DFT results

| Compound | Space group | Case | experiment | Functional | Remark | Top optical phonon [cm⁻¹] |
|---|---|---|---|---|---|---|
| LaAu | Cmcm, No. 63 | - | - | WC | without LO-TO splitting | 132 |
| MgHgZn2Te4 | P-4m2, No. 115 | ε = -2.25% along [100], all other strain components zero | - | r2SCAN | without LO-TO splitting | 292 |
| InSb | - | [111] axis strained uniaxially by -0.5% | unstrained InSb (F-43m): highest zone-centre phonon = 179.5 cm⁻¹ (300 K, THz-TDS and far-FTIR reflectivity) | PET-MAD-S 1.6 (machine-learned potential) | without LO-TO splitting | 176 |
| Li3Bi | P63/mmc, No. 194 | - | - | PBEsol | without LO-TO splitting | 405 |
| PtNiSi | F-43m, No. 216 | - | - | LDA | without LO-TO splitting | 291 |
| RuCuAl | F-43m, No. 216 | +3% isotropic strain within the (111) plane | - | PBE | without LO-TO splitting | 271 |
| MgZnSeTe | Pmm2, No. 25 | - | - | PET-OMat-S (machine-learned potential) | without LO-TO splitting | 272 |
| 2H-SiC | P63mc, No. 186 | -1% isotropic strain within the (0001) plane | unstrained SiC (3-layer polytype, F-43m): highest zone-centre phonon = 795 cm⁻¹ (Raman) | PBEsol | without LO-TO splitting | 835 |